DFT results

| compound | symmetry | case | theory | remark | result | experiment |
|---|---|---|---|---|---|---|
| Ca₄CuO₅ | #87 | on the lattice of Ca4AgO5 | SCAN+rVV10 | - | density of electronic states g(E) within roughly 0.2 eV on either side of the Fermi level 0.331 states/eV per atom; electron spin polarization in an energy window around E_F -100 %; maximum local spin moment 0.581 Bohr magnetons | - |
| Zr2CrAg | P4/mmm | +1% biaxial strain in the (001) plane | vdW-DF-cx | - | density of electronic states g(E) within roughly 0.2 eV on either side of the Fermi level 1.067 states/eV per atom; average v_F 2.919 10⁵ m/s | - |
| Li₄Cu₃ | #139 | - | HSE12s | - | density of electronic states g(E) within roughly 0.2 eV on either side of the Fermi level 0.332 states/eV per atom | - |
| NbAl₈ | #139 | - | PBEsol | - | density of electronic states g(E) within roughly 0.2 eV on either side of the Fermi level 0.590 states/eV per atom | - |
| Ba₂PrRuO₆ | #123 | +3% uniaxial strain along [100] | HLE17 | doubtful | density of electronic states g(E) within roughly 0.2 eV on either side of the Fermi level 0.390 states/eV per atom; electron spin polarization in an energy window around E_F -86.56 %; maximum local spin moment 2.038 Bohr magnetons | unstrained Ba2PrRuO6 (P21/c): ordered moment 2.2 μB (for Pr, give or take 0.1, at 7 K, by neutron diffraction) |
| ZrMoS₂Te₂ | #187 | - | optPBE-vdW | - | density of electronic states g(E) within roughly 0.2 eV on either side of the Fermi level 0.646 states/eV per atom | - |
| FePt₂Ni | #123 | -1.5% biaxial strain in the (001) plane | LDA | - | density of electronic states g(E) within roughly 0.2 eV on either side of the Fermi level 0.986 states/eV per atom; average v_F 2.934 10⁵ m/s; electron spin polarization in an energy window around E_F -56.13 %; maximum local spin moment 3.024 Bohr magnetons | - |
| Hf₂S₂SeTe | #8 | at 4 GPa | rev-vdW-DF2 | - | density of electronic states g(E) within roughly 0.2 eV on either side of the Fermi level 0.127 states/eV per atom | - |